First-principles data

We ran DFT (PBEsol) on LiAlS$_{2}$ (Pmmm) and found that its lowest ω$_{opt}$(Γ) (< 0 if imaginary) is -49.59 1/cm.
We ran CHGNet 0.3.0 (machine-learned potential) on ordered K$_{0.5}$Li$_{0.5}$TaO$_{3}$ (R3) (+2.4% biaxial strain parallel to (0001)) and found that its cell volume per atom is 13 Å³/atom.
We ran SevenNet-l3i5 (machine-learned potential) on ordered Zr$_{0.25}$Ti$_{0.75}$O$_{2}$ (P1) (+1% biaxial strain parallel to (001)) and found that its cell volume per atom is 13 Å³/atom.
We ran DFT (PBEsol) on MoNiP$_{2}$ (P$\bar{3}$m1) and found that its calculated E$_{g}$ is 0.0 eV.
When AgCuCl$_{2}$ (P3m1) (+1.2% biaxial strain parallel to (0001)) is calculated with DFT (r2SCAN), the calculated smallest direct gap is 0.597 eV.
When rhombohedral BaTiO$_{3}$ (R3m) is calculated with DFT-LDA, the cell volume per atom is 12 Å³/atom. In the lab, BaTiO3 (R3m) shows a volume of 12.84 Å³/atom (diffraction).
We ran hybrid DFT (HSE06) on In2AlP3 (P3m1) and found that its calculated smallest direct gap is 1.891 eV.
When InAlSb2 (P3m1) (+0.75% uniaxial strain along [11-20]) is calculated with DFT (r2SCAN), the elastic strain energy is 0.409 meV atom⁻¹ and the uniaxial stress (tension positive) is 0.535 GPa.
We ran r²SCAN+rVV10 on wurtzite BP (P63mc) and found that its longitudinal acoustic velocity (polycrystalline average) is 11.67 km/s, its polycrystalline transverse sound velocity is 7.671 km/s and its Θ$_{D}$ (elastic) is 1105 K. Measurements on BP (F-43m) find a Debye temperature of 985 K.
When TaNb2N3 (P-6m2) is calculated with DFT (PBEsol), the length of lattice vector a is 2.931 Å, the unit-cell parameter c is 8.587 Å, the mass density is 10.62 g/cm³, the mean nearest-neighbour distance is 2.214 Å, the shortest Ta–X distance (X in the first shell) is 2.213 Å and the maximum first-shell bond length around tantalum is 2.213 Å.
We ran PET-OMat-S (machine-learned potential) on Mg$_{2}$CdZn$_{3}$O$_{6}$ (R3) (uniaxially strained by +1.2% along [0001]) and found that its lowest ω$_{opt}$(Γ) (< 0 if imaginary) is 81.10 1/cm.
We ran PET-OMat-S (machine-learned potential) on MnCo$_{7}$ (Cmm2) and found that its cell volume per atom is 11 Å³/atom.
When MgCdZnO$_{3}$ (Cm) is calculated with DFT-LDA, the cell volume per atom is 13 Å³/atom.
When A-type Y2O3 (P-3m1) (+2% biaxial strain in the (10-10) plane, other dimensions held) is calculated with DFT (PBEsol) (remark: without LO-TO splitting), the top zone-centre optical mode is 480 1/cm. In the lab, unstrained Y2O3 (Ia-3) shows a highest zone-centre phonon of 592 cm⁻¹ (powder, Raman).
We ran vdW-DF-cx on Fe$_{2}$CoNi (R$\bar{3}$m) and found that its net magnetization is 1.7 μB/atom.
When cubic SrF$_{2}$ (Fm$\bar{3}$m) is calculated with DFT (r2SCAN), the lowest ω$_{opt}$(Γ) (< 0 if imaginary) is 221.7 1/cm and the mean high-frequency relative permittivity is 2.159. When it is measured, the electronic permittivity is 2.07 (fluorite, 80 K).
When stishovite (SiO2) (P42/mnm) is calculated with MACE-MPA-0 (machine-learned potential), the E − E(P6322) is 202.5 meV atom⁻¹.
When BiFeO$_{2}$S (P4mm) (uniaxially strained by +4.5% along [110]) is calculated with hybrid DFT (HSE06), the net magnetization is 0.0 μB/atom.
We ran DFT (PBE) on CuMnP (P4/nmm) (uniaxially strained by +2.4% along [100]) and found that its net magnetization is 0.0 μB/atom.
We ran DFT (r2SCAN) on TaReS2Te2 (Imm2) (+3% biaxial strain in the (010) plane) and found that its length of lattice vector a is 7.309 Å, its cell length b is 7.368 Å, its unit-cell parameter c is 10.60 Å, its mass density is 7.990 g/cm³, its mean nearest-neighbour distance is 2.525 Å and its shortest Ta–X distance (X in the first shell) is 2.367 Å.
When 6H-SiC (P63mc) (started as P63mc) is calculated with GFN1-xTB (tight binding), the cell volume per atom is 11 Å³/atom. In the lab, SiC (P63mc) shows a volume of 10.36 Å³/atom (6-layer polytype, diffraction).
We ran PBE+D3(BJ) on FeNbSe$_{4}$ (Cm) (-0.5% biaxial strain parallel to (100)) and found that its D(E$_{F}$) is 0.325 states/eV per atom, its elastic strain energy is 0.529 meV atom⁻¹ and its mean in-plane stress σ$_{∥}$ (positive = tensile) is -0.856 GPa.
We ran DFT (PBE) on ordered CoHg$_{0.5}$Cd$_{0.5}$ (Fm$\bar{3}$m) (remark: not the ground state) and found that its ΔE$_{f}$ is 0.5 eV atom⁻¹.
We ran GFN1-xTB (tight binding) on GaP (P6$_{3}$mc) (using the InP cell parameters) and found that its shear modulus (VRH average) is 28.24 GPa, its polycrystalline Young's modulus (Hill) is 64.12 GPa, its elastic modulus C$_{11}$ is 70.86 GPa, its elastic modulus C$_{12}$ is 12.29 GPa, its elastic modulus C$_{13}$ is 7.15 GPa and its elastic modulus C$_{33}$ is 69.16 GPa. When unstrained GaP (F-43m) is measured, the shear modulus is 55.3 GPa (isotropic average of measured elastic constants) and the Young's modulus is 140 GPa.
When TiTaSiGe (Cm) is calculated with DFT (PBE), the DOS within ~0.2 eV of E$_{F}$ is 0.499 states/eV per atom and the ⟨v$_{F}$⟩ is 4.390 10⁵ m/s.
We ran DFT (PBEsol) on ZrCuHg$_{2}$ (F$\bar{4}$3m) (+2% biaxial strain parallel to (001)) and found that its cell volume per atom is 18 Å³/atom. Experimentally, unstrained ZrCuHg2 (F-43m) has a volume of 21.07 Å³/atom (diffraction).
When ordered Sn$_{1.5}$Ge$_{1.5}$N$_{4}$ (R$\bar{3}$m) is calculated with DFT (r2SCAN), the cell volume per atom is 12 Å³/atom.
When LiCuZrS3 (Cmcm) is calculated with DFT (PBE), the maximum first-shell bond length around sulfur is 2.321 Å.
When Zn3VN3 (P63/mmc) is calculated with DFT (PBEsol), the mass density is 5.830 g/cm³, the mean nearest-neighbour distance is 1.877 Å, the length of lattice vector a is 6.515 Å, the unit-cell parameter c is 4.480 Å and the mean distance d$_{avg}$ of the 5 nearest atoms from the Zn site is 2.268 Å.
When AgCd$_{2}$AlS$_{4}$ (Pmn2$_{1}$) is calculated with DFT (PBEsol), the harmonic mean of the directional hole effective masses is 0.544 m₀.
We ran WC on CaMg$_{14}$Nb (P$\bar{6}$m2) (+0.8% biaxial strain parallel to (0001)) and found that its DOS within ~0.4 eV of E$_{F}$ is 0.606 states/eV per atom.
When Ba$_{2}$SrSn$_{3}$O$_{9}$ (P$\bar{3}$m1) (using the Ba$_{2}$SrTi$_{3}$O$_{9}$ cell parameters) is calculated with WC, the conduction-band effective mass is 0.19 m₀.